DFT results

## TaNbCN (No. 156)
MACE-MPA-0 (machine-learned potential) results
c44: 61.24 GPa
ν_VRH: 0.334

## NiZnSn₂ (No. 164)
PET-OMat-S (machine-learned potential) results
c44: 32.52 GPa

## ScAlIn₂O₆ (No. 146)
DFT-PBEsol results
c44: 74.61 GPa
maximum zone-centre phonon frequency ω_max of the modelled cell: 631.0 cm⁻¹
ScIn₃O₆–ScAl₃O₆ mixing energy (R3 endmembers as reference): 30.13 meV per atom
ν_VRH: 0.317
longitudinal sound velocity vl (polycrystalline): 7.015 km s⁻¹
transverse acoustic velocity vT in polycrystalline form: 3.634 km s⁻¹

## ordered AlP₀.₇₅As₀.₂₅ (No. 160)
PET-OMat-S+D3(BJ) (machine-learned potential) results
c44: 39.34 GPa
ν_VRH: 0.274
Vickers hardness HV from an empirical formula: 6.760 GPa

## HfWN₂ (No. 187)
PET-OMat-S (machine-learned potential) results
c44: 171.3 GPa
ν_VRH: 0.243
longitudinal sound velocity vl (polycrystalline): 6.168 km s⁻¹
transverse acoustic velocity vT in polycrystalline form: 3.594 km s⁻¹
Debye temperature derived from elastic moduli: 533.4 K

## VTiTaC₃ (No. 107)
PET-OMAD-S (machine-learned potential) results
c44: 136.0 GPa

## Li₂NbBiO₆ (No. 148)
SevenNet-l3i5 (machine-learned potential) results
c44: 72.90 GPa
ν_VRH: 0.273
longitudinal sound velocity vl (polycrystalline): 5.957 km s⁻¹
transverse acoustic velocity vT in polycrystalline form: 3.329 km s⁻¹
Debye temperature derived from elastic moduli: 485.5 K

## CuInSe2 (P-4m2)
DFT-PBEsol results
remark: doubtful
c44: 30.01 GPa
ν_VRH: 0.349
longitudinal sound velocity vl (polycrystalline): 3.986 km s⁻¹
transverse acoustic velocity vT in polycrystalline form: 1.921 km s⁻¹
Debye temperature derived from elastic moduli: 222.6 K
measured: CuInSe2 (I-42d): Poisson's ratio = 0.35 (polycrystal, 295 K, from pulse-echo speeds of sound), transverse speed of sound = 1.982 km/s (polycrystal, 295 K, ultrasonic pulse-echo), Debye temperature = 222 K (limit T to 0 K); CuInSe2 (diamond-like, I-42d): longitudinal speed of sound = 3.77 km/s (literature experiment)

## face-centered tetragonal indium metal
PET-OMAD-S (machine-learned potential) results
remark: doubtful
c44: 13.24 GPa
ν_VRH: 0.436
longitudinal sound velocity vl (polycrystalline): 2.574 km s⁻¹
transverse acoustic velocity vT in polycrystalline form: 0.865 km s⁻¹
Debye temperature derived from elastic moduli: 99.42 K
measured: C44 = 6.55 GPa (single crystal, 293 K), Poisson's ratio = 0.45 (298 K), longitudinal speed of sound = 2.56 km/s (polycrystal, 293 K), transverse speed of sound = 0.91 km/s, Debye temperature = 108 K (tetragonal, 0 K, calorimetric)

## ScInGa2O6 (R3)
DFT-PBEsol results
c44: 68.58 GPa
maximum zone-centre phonon frequency ω_max of the modelled cell: 634.1 cm⁻¹
ν_VRH: 0.318
longitudinal sound velocity vl (polycrystalline): 6.824 km s⁻¹
transverse acoustic velocity vT in polycrystalline form: 3.527 km s⁻¹
Debye temperature derived from elastic moduli: 531.0 K

## CuZnO2 (P3m1)
MACE-MPA-0 (machine-learned potential) results
c44: 20.51 GPa
ν_VRH: 0.413

## InAlO3 (R32)
MACE-MPA-0+D3(BJ) (machine-learned potential) results
c44: 84.21 GPa
maximum zone-centre phonon frequency ω_max of the modelled cell: 671.9 cm⁻¹
ν_VRH: 0.300
longitudinal sound velocity vl (polycrystalline): 7.283 km s⁻¹
transverse acoustic velocity vT in polycrystalline form: 3.892 km s⁻¹
Debye temperature derived from elastic moduli: 588.3 K

## Fe₂Ni₃Zn (No. 123)
PET-OMat-S (machine-learned potential) results
c44: 110.9 GPa

## PdNi₂ (No. 139)
MEAM (force field) results
c44: 103.4 GPa
ν_VRH: 0.326
longitudinal sound velocity vl (polycrystalline): 5.335 km s⁻¹
transverse acoustic velocity vT in polycrystalline form: 2.713 km s⁻¹
Debye temperature derived from elastic moduli: 391.4 K

## RhCo₄ (No. 87)
PET-OMat-S (machine-learned potential) results
c44: 126.1 GPa
ν_VRH: 0.257
longitudinal sound velocity vl (polycrystalline): 5.134 km s⁻¹
transverse acoustic velocity vT in polycrystalline form: 2.935 km s⁻¹
Debye temperature derived from elastic moduli: 428.0 K

## Nb₄CN₂ (No. 119)
PET-OMat-S (machine-learned potential) results
c44: 99.10 GPa